Compound  Symmetry  Theory  V/N [Å³/atom]  experiment
orthorhombic IrO2H  Pnnm, #58  r2SCAN+rVV10  8.3  -
monoclinic EuH2B2O3  P2_1, #4  DFT-r2SCAN  9.4  -
tetragonal LiCa4Ge2Si  I4/mcm, #140  DFT-r2SCAN  25.9  -
monoclinic Fe7TiO12  C2/m, #12  r2SCAN+U  10.8  -
monoclinic VO  C2/m, #12  r2SCAN+U  10.0  VO (Fm-3m): volume = 8.74 Å³/atom (diffraction)
BaAl2O4  P6322  DFT-PBE  15.3  volume = 14.82 Å³/atom (diffraction)
triclinic TiCl3  P-1, #2  r2SCAN+rVV10  25.6  TiCl3 (R-3): volume = 24.04 Å³/atom (diffraction)
tetragonal HfPtGa5  P4/mmm, #123  DFT-r2SCAN  17.2  -
La2Ni2O5  C2/c  DFT-r2SCAN  12.6  -
La2O2Se  I4/mmm  DFT-PBE  20.9  La2O2Se (P-3m1): volume = 20.44 Å³/atom (diffraction)
trigonal Sr2Bi2Ni3O12  P312, #149  DFT-r2SCAN  14.2  -
monoclinic Li5AlS4  P2_1/m, #11  r2SCAN+rVV10  16.4  -